First-principles data

Task: estimate the PET-OMat-S (machine-learned potential) result for TiSnSe4 (Cmmm, #65) (remark: without LO-TO splitting).
Answer: maximum zone-center phonon frequency (no LO-TO splitting) 246 1/cm

Q: What does PBE+U give for Gd4Mn2P5 (P-3m1, #164)?
A: The E_f is -1.2 eV atom⁻¹.

Task: estimate the WC+U result for NaFeO2 (C2/m) (+1% biaxial strain in the (100) plane).
Answer: net spin moment 0.0 μB/atom
When unstrained NaFeO2 (R-3m) is measured, the saturation moment per atom is 1.25 μB (in a saturating field, pulsed-field magnetization to 25 T).

Task: estimate the DFT-PBEsol result for rutile (titania) (under an applied pressure of 5 GPa).
Answer: cell volume per atom 10 Å³/atom
In the lab, TiO2 (P42/mnm) at ambient pressure shows a volume of 10.40 Å³/atom (diffraction).

Task: estimate the DFT-PBE result for corundum-type gallium(III) oxide.
Answer: unit cell dimension a 5.066 angstrom, c 13.64 angstrom, ρ_calc 6.160 g cm⁻³, ⟨dNN⟩ 1.955 angstrom, minimum first-shell coordination distance d_min of O 1.955 angstrom and distance from oxygen to the furthest atom in its first coordination sphere 2.108 angstrom
As measured, it has a = 4.979, c = 13.429 Å (α (corundum type), 297 K, X-ray diffraction) and a density of 6.44 g/cm³ (corundum, calculated from unit cell).

Q: What does DFT (LDA) give for boron phosphide (BP) (F-43m, #216) (keeping the BAs lattice)?
A: The calculated minimum direct band gap is 3.197 eV.
Experiment gives BP (F-43m) a smallest direct gap of 4.25 eV (film, photo- and electroreflectance).

Task: estimate the PW91 result for KNaPt4Se3S3 (Cm) (-0.8% biaxial strain in the (001) plane).
Answer: calculated minimum direct band gap 1.042 eV

Task: estimate the Stillinger-Weber (force field) result for zincblende zinc sulphide (F-43m, #216) (+3% (001) biaxial strain).
Answer: total energy per atom referenced to zero strain 9.213 meV atom⁻¹ and mean in-plane stress (negative in compression) 2.624 GPa

Q: What does MACE-MPA-0 (machine-learned potential) give for Ca2AuInO4 (P4/mmm, #123)?
A: The lowest zone-center optical phonon frequency (negative if imaginary) is -132.2 1/cm.

Q: What does DFT-PBEsol give for Y3Sc2InN6 (Cm, #8)?
A: The mh* (harmonic average over directions) is 0.387 mₑ.

Q: What does DFT-PBE give for TiSi5C6 (P31m)?
A: The effective mass of electrons is 0.66 mₑ.

Task: estimate the LDA (VWN) result for V3CN2 (R32) (on the lattice of Nb3CN2).
Answer: calculated energy band gap 0.0 eV

Task: estimate the DFT-r2SCAN result for B2 nickel monoaluminide (Pm-3m, #221).
Answer: average DOS within approximately ±0.2 eV of the Fermi level 0.414 states/eV per atom and mean Fermi speed 7.053 10⁵ m/s

Q: What does DFT-PBE give for a freestanding sheet of ZrMoS4?
A: The vacuum work function is 6.3 eV.

Task: estimate the HSEsol result for Ca2HfRuO6 (C2/m) (on the lattice of Sr2HfRuO6).
Answer: largest on-site spin moment 1.256 μB

Task: estimate the DFT-HSE06 result for SrBiO2Cl (Cmcm, #63) (keeping the SrBiO2Br lattice).
Answer: calculated energy band gap 4.5 eV
Experiment gives unstrained SrBiO2Cl (Cmcm) a band gap of 3.5 eV (powder).

Q: What does PBE+D3(BJ) give for ordered GaSe0.75S0.25 (P3m1, #156)?
A: The cell volume per atom is 24 Å³/atom.

Task: estimate the PBE+D3(BJ) result for AlBN2 (Amm2) (at 4 GPa).
Answer: unit cell dimension a 5.762 angstrom, lattice constant b 2.758 angstrom, c 14.95 angstrom, ρ_calc 2.760 g cm⁻³, ⟨dNN⟩ 1.554 angstrom and minimum first-shell coordination distance d_min of B 1.375 angstrom

Task: estimate the DFT-PBE result for La3Ni20P6 (Fm-3m, #225).
Answer: unit cell dimension a 11.45 angstrom

Q: What does DFT-PBEsol give for CaPd2Ge2 (I4/mmm, #139)?
A: The unit cell dimension a is 4.276 angstrom, the c is 10.07 angstrom, the ρ_calc is 7.178 g cm⁻³ and the ⟨dNN⟩ is 2.644 angstrom.
Experiment gives it a = 4.322, c = 9.967 Å (ThCr2Si2-type tetragonal, 300 K, powder XRD).

Q: What does DFT-PBEsol give for InGaPSb (P3m1)?
A: The cell volume per atom is 27 Å³/atom.

Task: estimate the DFT (LDA) result for ordered BTa0.5Nb0.5O4 (I-4m2, #119).
Answer: unit cell dimension a 6.175 angstrom, c 5.457 angstrom, ρ_calc 6.759 g cm⁻³, ⟨dNN⟩ 1.555 angstrom, minimum first-shell coordination distance d_min of O 1.460 angstrom and distance from oxygen to the furthest atom in its first coordination sphere 1.462 angstrom

Q: What does MACE-MPA-0 (machine-learned potential) give for W3MoC4 (Imm2) (+1.5% uniaxial strain along [100], other dimensions held)?
A: The total energy per atom referenced to zero strain is 5.252 meV atom⁻¹ and the applied uniaxial stress (σ > 0 for tension) is 10.73 GPa.

Task: estimate the DFT (LDA) result for ordered Ta0.25Nb0.75N (Pmm2, #25) (remark: doubtful: it includes the strain energy of another functional's geometry).
Answer: E_f -1.5 eV atom⁻¹